Calculated properties

PdAu3Sn (P3m1) was studied in RPBE+SOC, where its density of electronic states g(E) within roughly 0.2 eV on either side of the Fermi level equals 0.424 states/eV per atom.
Nb (niobium) (Im-3m) (at 4 GPa) was studied in DFT (PBEsol), where its lattice parameter a equals 3.245 Å, its D_calc equals 9.034 g cm⁻³, its average nearest-neighbor distance equals 2.810 Å, its shortest Nb–neighbor distance in the first coordination shell equals 2.810 Å, its largest Nb–ligand distance in the first coordination shell equals 2.810 Å and its change in cell volume equals -2.032 %. When Nb (body-centred cubic, Im-3m) at ambient pressure is measured, a = 3.3 Å (300 K, X-ray diffraction). When Nb (cubic, Im-3m) at ambient pressure is measured, the density is 8.57 g/cm³ (298 K).
BiNbTe4 (Imma) was studied in PET-OMAD-S (machine-learned potential) (remark: without LO-TO splitting), where its top zone-centre optical mode equals 207 cm⁻¹.
Within DFT-LDA, hexagonal nickel selenide (P6_3/mmc) is found to have a density of electronic states g(E) within roughly 0.2 eV on either side of the Fermi level of 0.607 states/eV per atom and a mean carrier speed at the Fermi energy of 4.281 10⁵ m/s.
Within EAM (force field), PdPtNi6 (P4/mmm) is found to have a lowest ω_opt(Γ) (< 0 if imaginary) of 105.5 cm⁻¹.
Ti2NbCN2 (I4mm) was studied in PET-OMat-S (machine-learned potential), where its Hill-averaged shear modulus GH equals 161.0 GPa, its Young's modulus E in the Hill approximation equals 400.6 GPa, its c11 equals 498.7 GPa, its c12 equals 191.9 GPa, its c13 equals 133.7 GPa and its c33 equals 442.3 GPa.
Within DFT (PBE), BaClBr (P4/nmm) is found to have a lowest ω_opt(Γ) (< 0 if imaginary) of 38.85 cm⁻¹, a relative permittivity εr (electronic contribution, averaged over directions) of 3.382, a static refractive index n(0) averaged over directions of 1.839 and a linear birefringence (e-ray index minus o-ray index) of 0.024.
cubic SrZrO3 (Pm-3m) (+3% biaxial strain in the (111) plane) was studied in GW (G0W0@PBE), where its calculated lowest direct band-gap energy E_dir equals 4.758 eV.
Cu2ZnGeTe4 (I-42m) was studied in r2SCAN meta-GGA, where its K0 equals 54 GPa.
Within PBE+U, Cd2NiWO6 (R-3) is found to have a largest local spin magnetic moment μ_spin of 1.800 Bohr magnetons.
Within GW (G0W0@PBE), AlBN2 (P3m1) (-1.2% biaxial strain in the (0001) plane) is found to have a calculated lowest direct band-gap energy E_dir of 6.432 eV.
Within DFT-LDA, hexagonal Ni2In (P6_3/mmc) is found to have an E_f of -0.04 eV/atom.
Within DFT-LDA, a 2D slab of WMoS2Te2 (+2% biaxial strain in its plane) is found to have a calculated lowest direct band-gap energy E_dir of 1.048 eV.
Within DFT-LDA, Pd6AlBBi (P-6) (remark: doubtful: it includes the strain energy of another functional's geometry) is found to have an E_f of -0.39 eV/atom.
Within RPBE, La2Ru6InSi3 (Pmm2) (+1.5% uniaxial strain along [001]) is found to have a density of electronic states g(E) within roughly 0.4 eV on either side of the Fermi level of 0.807 states/eV per atom.
Within PBEsol+D3, LuInGa2O6 (R3) (+1.6% biaxial strain in the (0001) plane, other dimensions held) is found to have an effective mass of electrons of 0.24 m_e.